At the non-SCC DFTB (tight binding) level, willemite-II Si3N4 (I-43d) (+2.25% shear strain between [001] and [110]) shows an energy relative to the unstrained cell of 2.805 meV/atom and a shear stress of 4.202 GPa.
At the DFT (PBEsol) level, the Fe-Co-Ga compound FeCoGa2 (P4/mmm) (-2.4% uniaxial strain along [110]) (remark: doubtful) shows an energy relative to the unstrained cell of 6.005 meV/atom.
At the DFT (PBEsol) level, Cd5ZnS5Se (P2) (-3% uniaxial strain along [001]) shows an electron effective mass of 0.11 electron masses.
According to r²SCAN+D3(BJ), Hg2ClI (I4mm) (+1% uniaxial strain along [110]) has a mean transverse strain of -0.055 %.
According to DFT (PBE), In2Ga2N3As (Pm) (remark: without LO-TO splitting) has a highest zone-center phonon of 550 cm⁻¹.
At the HSE06 hybrid DFT level, olivine LiMnPO4 (remark: not the ground state) shows a theoretical band gap of 4.79 eV.
According to DFT (PBEsol), the yttrium scandium oxide Y3ScO6 (R3) (+1% biaxial strain in the (10-10) plane, other dimensions held) has a theoretical smallest direct gap of 4.583 eV.
At the SevenNet-0 (machine-learned potential) level, hcp Cd (P63/mmc) shows a shear modulus (Hill average) of 3.60 GPa, a Young's modulus (Hill average) of 10.48 GPa, an elastic constant C11 of 62.57 GPa, an elastic constant C12 of 48.02 GPa, an elastic constant C13 of 28.42 GPa and an elastic constant C33 of 41.78 GPa. Experiment gives Cd (P63/mmc) a shear modulus of 23 GPa, a Young's modulus of 62.6 GPa (hcp), a C11 of 114.1 GPa (hcp (Mg type), single crystal), a C12 of 39.8 GPa (hcp, single crystal), a C13 of 39.9 GPa (hcp, single crystal, 300 K, adiabatic) and a C33 of 50.85 GPa (hexagonal, single crystal, 300 K).
According to DFT (PBE), Pb3Ge2Si (P3m1) (at 0.5 GPa) has a lattice constant a of 4.497 Å, a lattice constant c of 11.03 Å, a density of 6.833 g/cm³, a mean distance to the nearest neighbour of 2.743 Å, a shortest distance from Ge to its first shell of neighbours of 2.763 Å and a longest distance from Ge to its first shell of neighbours of 2.781 Å.
According to DFT (PBEsol), Zr5SiN8 (R-3m) (at 10 GPa) has a lattice constant a of 6.309 Å, a lattice constant c of 14.65 Å, a density of 5.883 g/cm³, a mean distance to the nearest neighbour of 2.009 Å and a mean distance from the Zr site to its first shell of neighbours of 2.125 Å.
According to PW91, chalcopyrite CuAlSe2 (I-42d) has a volume of 22.7 Å³ per atom. Experiment gives it a volume of 21.54 Å³/atom (diffraction).
At the DFT (PBE) level, Ga2NAs (P3m1) (-1% uniaxial strain along [11-20]) shows a volume of 17.3 Å³ per atom.